First-principles data

At the DFT-PBEsol level, SrTiO3 (R3m) shows a density of 5.144 g/cm³, a mean distance to the nearest neighbour of 2.068 Å, a lattice constant a of 5.511 Å, a lattice constant c of 6.756 Å and a shortest distance from Ti to another atom of 1.909 Å. Measurements on SrTiO3 (Pm-3m) find a density of 5.13 g/cm³ (specific gravity).
At the HSEsol level, tetragonal LaIr2Ga2 (P4/nmm) shows a density of states within about 0.2 eV of the Fermi level of 0.340 states/eV per atom.
According to rVV10, tetragonal YPdAl5 (P4/mmm) has a bulk modulus of 87 GPa.
According to CHGNet 0.3.0 (machine-learned potential), ZrB12 (Fm-3m) (-1.2% biaxial strain in the (111) plane) (remark: without LO-TO splitting) has a highest zone-center phonon frequency of 983 cm-1. In the lab, unstrained ZrB12 (Fm-3m) shows a highest zone-centre phonon of 1090 cm⁻¹ (single crystal, polarised Raman scattering).